Calculated properties

NiGaGe (R-3m)
functional: DFT-PBEsol
theoretical density: 7.52 g/cm3
energy above the convex hull of competing phases: 19 meV per atom
density of states at the Fermi level: 0.33 per eV per atom

(100)-oriented perovskite lanthanum lutetium oxide surface
functional: HSE06, as a correction to r²SCAN
electron affinity χ calculated with HSE06: 0.11 eV
HSE06 depth of the valence band maximum below the vacuum level: 6.48 eV

CsCuSe4Y2 (Cmcm)
functional: DFT-HSE06
enthalpy of formation: -1.7 eV per atom

Cl14Ni14RbSi14Y21 (P-6)
functional: r²SCAN+rVV10
V/N: 23 Å3/atom

CaLa5N21OSi12 (P1), site: La1
functional: an estimate of Ce³⁺'s light (PBEsol ΔSCF and a learned potential's force constants, scaled to measurement)
predicted energy of the 5d–4f luminescence of Ce³⁺: 2.37 eV

CsMo3Te3 (P63/m)
functional: DFT-HSE06
calculated band-gap energy: 0.0 eV

Ba2HfO6Ta (P-3m1)
functional: DFT-r2SCAN
bulk elastic modulus: 183 GPa

Pt15MoS16 (C2/m)
functional: DFT-r2SCAN
enthalpy of formation: -0.5 eV per atom

CuGaZr (F-43m)
functional: DFT-r2SCAN
net spin moment: 0.0 μ_B/atom

CaCsO10Si4Tl (P-1)
functional: DFT-PBEsol
calculated direct band gap: 3.97 eV

Ca2F6Sr (P-3m1)
functional: a hybrid's calculation of manganese's light (HSE06 ΔSCF on r²SCAN+U's structure, scaled to measurement)
luminescence energy of divalent manganese: 2.43 eV

FeNi3 (I4/mmm)
functional: DFT-r2SCAN
shear modulus μ: 98 GPa
Young's modulus E: 253 GPa

(111)-oriented Ga2Ru2Th surface (Fddd), slab: large
functional: RPBE
E_ads(H) from RPBE: -0.34 eV
E_ads(N) from RPBE: -0.02 eV
difference in energy of adsorption (H minus N) at the GGA-RPBE level: -0.32 eV

FeMn3V4 (Im-3m)
functional: DFT-r2SCAN
mean formation energy of a set of vacancies: 2.70 eV

Hf3AlC2 MAX phase (P63/mmc), neutral Al vacancy, Al-rich
functional: DFT-r2SCAN
formation enthalpy: 2.9 eV

CuF2GaLa4P2 (P6_3/mmc)
functional: DFT-r2SCAN
V/N: 23 Å3/atom

(110)-oriented O13Pb4Ru4 surface (F-43m)
functional: r²SCAN+rVV10
surface energy σ: 1.2 J/m²

Al17AsO28 (R3)
functional: DFT-HSE06
calculated direct band gap: 2.55 eV

Hf2O3Se (P2_1/c)
functional: DFT-HSE06
calculated band-gap energy: 2.7 eV

MgO2Zn (P4/mmm)
functional: DFT-HSE06
V/N: 10 Å3/atom

Cd2Se3Zn (Cc)
functional: DFT-HSE06
calculated direct band gap: 1.69 eV
calculated SOC-corrected band gap: 1.55 eV
theoretical density: 5.43 g/cm3
energy above the convex hull of competing phases: 7 meV per atom
experiment: Cd2Se3Zn (alloy, P63mc): band gap 1.99 eV (295 K, photoluminescence)

Ba3Nb4O12 (Im-3m)
functional: DFT-r2SCAN
net spin moment: 0.0 μ_B/atom

(001)-oriented O7SnZr3 surface (Pmmn)
functional: DFT-r2SCAN
surface energy σ: 0.1 J/m²

(10-11)-oriented AlLa3Mg3Ni2 surface (P-62m), non-spin-polarized
functional: DFT-PBEsol
surface energy σ: 0.9 J/m²